Formula	Symmetry	Case	Method	Remark	Calculated band gap [eV]	experimental value
hexagonal TiHfSi(101̄0)	P6̄2m	18.0 Å thick	HISS	-	0.00	-
tetragonal CuCaTeF	P4/nmm	-	DFT-HSE06	-	2.75	-
SrPb2Te3	Immm	-	DFT-r2SCAN	-	1.58	-
monoclinic NiCoRh₈	P2/m	-	DFT-HSE06	-	0.00	-
monoclinic BeZn₃S₂Te₂	Pm	-	DFT-HSE06	-	1.59	-
tetragonal BaSe₂S(100)	P4̄2₁m	14.1 Å thick	DFT-HSE06	-	1.95	-
Mg2Si	Fm-3m	-	HSE12s	-	0.49	band gap 0.77 eV (extrapolated to 0 K)
trigonal Ni₇Co₂(112̄0)	P3̄1m	6.4 Å thick	HSE12	-	0.00	-
LuPt5P	P4/mmm	-	DFT-r2SCAN	-	0.00	-
monoclinic AgLa₂P₂O	C2/m	-	HISS+SOC	-	0.80	-
cubic GaCo₂Ta(110)	Fm3̄m	6.2 Å thick	DFT-HSE06	-	0.00	-
monoclinic ordered SnS₁.₂Se₀.₈	C2/m	-	HSE06+D3	doubtful: the k-points may have missed a band edge, or a crossing of bands	1.82	SnS1.2Se0.8 (alloy, P-3m1): optical gap 1.71 eV (300 K, piezoreflectance)
tetragonal Al₂Ru₃Mo(110)	P4/mmm	6.3 Å thick	HSEsol	-	0.00	-
orthorhombic TiRb₂Sb₂	Ibam	-	DFT-HSE06	-	0.68	-
orthorhombic Ga₃As₂Sb(110)	Cmc2₁	4.0 Å thick	DFT-HSE06	-	2.38	-
VRu3	Cmcm	-	DFT-PBEsol	-	0.00	-